Calculated properties

Formula; Symmetry; Case; Method; Remark; Result; measured
SnSiO4; #22; -; rigid-ion Morse (force field); -; highest Γ-point phonon frequency of the simulation cell 1047 cm⁻¹; -
zinc blende indium(III) antimonide; #216; -; DFT-LDA; doubtful: it includes the strain energy of another functional's geometry; E_form -0.05 eV/atom; formation enthalpy -29.3 kJ/mol (zincblende, 298 K)
Hf2ZrS6; C2/m; sheet, 2 layers; PBE+D3(BJ); -; E_vac − E_CBM 5.27 eV; -
InGaS2; #187; neutral antisite In on the Ga sublattice (In_Ga), 32-atom supercell; HSE06@PBE; -; "calculated widest DOS gap near the Fermi level EF 1.825 eV; calculated gap between the highest occupied and lowest unoccupied levels 1.825 eV"; -
PtTe2; P-3m1; neutral O interstitial, 27-atom cell, Te-rich; PBE+D3(BJ); -; E_f 0.09 eV; -
Li2LuBiS4; #12; -; DFT (PBEsol); -; me* 0.36 m_e; -
(100) GaNO4 surface; #82; 9.1 Å thin film; HSE06@PBE; -; valence band maximum below the vacuum level 9.17 eV; -
diiron boride; #140; -; DFT (PBEsol); -; "lattice parameter along the a axis 4.984 Å; lattice constant c 4.157 Å"; a = 5.11 Å
In3GaSe2S2; #156; neutral vacant In site (Va_In) (next to 1 In and 3 Se), vs. pure elements, 32 atoms/cell; DFT-LDA; doubtful: it includes the strain energy of another functional's geometry; E_f 2.89 eV; -
(010) HZO surface; #59; 7.1 Å thin film; DFT (PBEsol); -; "average nearest-neighbor distance 2.006 Å; slab thickness between the outermost nuclei 5.669 Å; shortest interatomic distance 1.976 Å"; -
HfPtSe3Te; #6; -; r²SCAN+rVV10; doubtful: it includes the strain energy of another functional's geometry; E_form -0.85 eV/atom; -
(110) Mn2FeNi surface; #99; 3.5 Å thin film; DFT (PBEsol); -; "average nearest-neighbor distance 2.408 Å; slab thickness between the outermost nuclei 2.052 Å; shortest interatomic distance 2.371 Å"; -
Pd2Ga; #62; -; DFT (PBE); -; electronic density of states near the Fermi level (within about 0.4 eV) 0.387 states/eV per atom; -
In3Sb3SeTe2S6; #8; -; PBE+D3(BJ); -; "volumetric mass density 5.439 g/cm^3; average nearest-neighbor distance 2.688 Å; lattice parameter along the a axis 20.59 Å; lattice parameter b 3.949 Å; lattice constant c 10.46 Å; β (conventional cell) 117.4 degrees"; -
Ba3N; #162; neutral vacant Ba site (Va_Ba), 24-atom supercell, Ba-rich conditions; AM05; doubtful: it includes the strain energy of another functional's geometry; E_f 1.73 eV; -
Ga4Sb3P; #215; -; DFT (r2SCAN); -; E_form -0.25 eV/atom; -
Si4Ge3C; #215; -; AM05; -; electronic density of states near the Fermi level (within about 0.4 eV) 0.099 states/eV per atom; -
GdPt2Sn; P63/mmc; Al substituting for Sn, 12.5% Al; r²SCAN+rVV10; -; "electronic density of states near the Fermi level (within about 0.4 eV) 0.426 states/eV per atom; spin polarisation in the vicinity of the Fermi level -8.88 %; total magnetization of the cell 57.51 μ_B; largest single-site spin moment (m_max) 6.826 μ_B"; -
zinc blende silicon carbide; -; P on the Si site (P_Si), substitution level 1/27; DFT (PBEsol); doubtful: it includes the strain energy of another functional's geometry; substitution energy E_sub 1.16 eV; -
(110) Ti2HfCN2 surface; #139; 4.4 Å thin film; DFT (r2SCAN); -; workfunction 2.59 eV; -
α-stannous oxide; -; free-standing 2D crystal, 2L; PBE+D3(BJ); -; energy of cleavage 0.57 J/m^2; -
ZnAg3; P63/mmc; (0001) surface, 6.9 Å film; DFT-LDA; doubtful: it includes the strain energy of another functional's geometry; surface energy σ 1.14 J/m^2; -
ScInAl2O6; #146; -; DFT-LDA; -; me* 0.44 m_e; -
zirconium triselenide; #11; free-standing 2D crystal, 2L; r²SCAN+D3(BJ); -; valence band maximum below the vacuum level 5.60 eV; -